At the WC level, Ta<sub>2</sub>Zr<sub>2</sub>CN [P3m1, No. 156] shows a ΔH<sub>f</sub> of -0.90 eV per atom.
At the AM05 level, KBeSb [P-6m2] shows a Debye temperature derived from elastic moduli of 283.0 K.
According to PBEsol, Ca<sub>2</sub>LaLu [P4mm, No. 99] has a Debye temperature derived from elastic moduli of 178.2 K.
According to r²SCAN, KSrSb [P4/nmm, No. 129] has a median energy of optical excitations of 3.569 eV.
According to r²SCAN, CaAg5In [I-4m2] has a V/N of 20.2 Å³ per atom.
At the PBEsol level, Al [R-3m, No. 166] (remark: without LO-TO splitting) shows a top zone-centre optical mode of 421 1/cm.
At the RPA@r2SCAN level, IrB2 [P63/mmc] shows a ΔH<sub>f</sub> of 0.01 eV per atom.
At the DD-r2SCANH level, wakefieldite (YVO<sub>4</sub>) (-3% biaxial strain in the (001) plane) shows a computed lowest direct bandgap of 5.479 eV. Measurements on unstrained YVO4 (I41/amd) find a band gap of 3.8 eV.
At the r2SCAN+D3(BJ) level, CsLiSnCl<sub>6</sub> [P312, No. 149] shows an effective mass of electrons of 1.22 m0.
At the HSE06 level, D022 TaPt<sub>3</sub> (on the lattice of VPt3) shows a computed band gap E<sub>g</sub> of 0.00 eV.
At the evGW0@r2SCAN level, MgZn<sub>2</sub>P<sub>2</sub> [P-3m1, No. 164] shows a computed lowest direct bandgap of 2.286 eV.
At the rigid-ion Morse (force field) level, BaO [P6<sub>3</sub>/m, No. 176] shows an energy difference ΔE vs. the rock salt (B1) structure of 407.7 meV atom⁻¹.
At the HSE06@PBE level, KSrCO<sub>3</sub>F [P-6m2, No. 187] shows a computed lowest direct bandgap of 5.953 eV. Measurements on it find an optical gap of 6.36 eV (single crystal, UV transmission cut-off wavelength).
At the LDA level, Al<sub>5</sub>C<sub>3</sub>N [P6<sub>3</sub>mc, No. 186] (-1% uniaxial strain along [11-20]) shows an E(ε) − E(0) of 1.088 meV atom⁻¹ and a uniaxial stress (tension positive) of -3.074 GPa.
At the HSE06 level, VPt<sub>2</sub>Al [Fm-3m, No. 225] shows an average DOS within approximately ±0.2 eV of the Fermi level of 0.396 states/eV per atom, a spin polarisation of the electronic states near the Fermi level of 14.86 % and a highest spin magnetic moment among all atomic sites of 2.009 μ_B.
According to r2SCAN+D3(BJ), Ga2Te2S3 [C2/m] has a ΔH<sub>f</sub> of -0.43 eV per atom.
At the r²SCAN level, ScTlSnBr<sub>6</sub> [P312, No. 149] (-1.5% uniaxial strain along [1-100]) shows an E(ε) − E(0) of 0.230 meV atom⁻¹ and a uniaxial stress (tension positive) of -0.132 GPa.
According to HSE06, FeAl [Imma, No. 74] (at 4 GPa) (remark: doubtful: the cells may differ in a second way, such as a distortion that only some of them made, so their differences needn't come from the stated change) has a V/N of 12.9 Å³ per atom. Measurements on FeAl (Pm-3m) at ambient pressure find a volume of 12.32 Å³/atom (diffraction).
At the WC level, MgLaAgIn [F-43m] shows a ΔH<sub>f</sub> of -0.37 eV per atom.
At the r²SCAN level, ZrAl2 [P6/mmm] (-3% uniaxial strain along [1-100]) shows a unit-cell edge length a of 4.316 angstrom, a unit cell dimension c of 3.228 angstrom, a ρ<sub>calc</sub> of 4.546 g/cm3, an average nearest-neighbor distance ⟨d<sub>NN</sub>⟩ of 2.640 angstrom, a minimum distance from Zr to its nearest neighbors of 2.940 angstrom and a first-shell Zr bond distance (max.) of 3.228 angstrom. In the lab, unstrained ZrAl2 (C14, MgZn2 type Laves phase, P63/mmc) shows a density of 4.56 g/cm³ (calculated from X-ray cell).
According to r²SCAN, ordered PbSe<sub>0.8</sub>Te<sub>0.2</sub> [R-3m, No. 166] (at 8 GPa) has a computed band gap E<sub>g</sub> of 0.32 eV.
According to r²SCAN, ordered InSe<sub>0.5</sub>S<sub>0.5</sub> [R3m, No. 160] has a C44 of 20.83 GPa, a Poisson's ratio ν<sub>H</sub> in the Hill approximation of 0.298, a longitudinal sound velocity v<sub>l</sub> (polycrystalline) of 3.650 km/s, a shear sound speed (polycrystalline) of 1.958 km/s and a Debye temperature derived from elastic moduli of 222.7 K.
At the PET-MAD-S 1.6+D3(BJ) (machine-learned potential) level, LaAt<sub>3</sub> [Cmcm, No. 63] shows a lowest zone-center optical phonon frequency (negative if imaginary) of 28.26 1/cm.
At the TASK level, CaSbO<sub>2</sub>Cl [P2<sub>1</sub>/m, No. 11] (-1% biaxial strain in the (001) plane) shows a computed lowest direct bandgap of 5.252 eV.